Calculated properties

Q: What does HSE give for Au1 O2 Sc1 in P6_3/mmc?
A: The calculated minimum vertical band gap is 3.092 eV.

Q: What does HSE06@PBE give for zinc-blende ZnS (+1% biaxial strain parallel to (001))?
A: The calculated minimum vertical band gap is 3.301 eV.
Measurements on unstrained ZnS (zincblende, F-43m) find a band gap of 3.54 eV (300 K, direct).

Q: What does GW (G₀W₀@PBE) give for orthorhombic FeSe2 (+1.2% biaxial strain parallel to (100))?
A: The calculated minimum vertical band gap is 0.809 eV.

Q: What does GGA-PBE give for wurtzite MgTe?
A: The calculated minimum vertical band gap is 2.502 eV.
As measured, MgTe (P63mc) has a band gap of 3.49 eV (β, wurtzite, direct).

Q: What does PBE0@PBE give for Li2 O2 Pd1 in Immm (uniaxial [010] strain of -0.75%)?
A: The calculated minimum vertical band gap is 4.464 eV.

Q: What does LDA (VWN) give for hydrophilite (CaCl2)?
A: The calculated minimum vertical band gap is 5.187 eV.
Measurements on CaCl2 (Pnnm) find a band gap of 10.5 eV (single crystal, XPS and quantum yield).

Task: estimate the GW (G₀W₀@PBE) result for NaCl-type CaSe (P = 3 GPa).
Answer: calculated minimum vertical band gap 4.483 eV
In experiments on CaSe (Fm-3m) at ambient pressure, the smallest direct gap is 4.9 eV (at an unstated temperature).

Task: estimate the HSE06@PBE result for CuAu-ordered GaAlN2.
Answer: calculated minimum vertical band gap 4.162 eV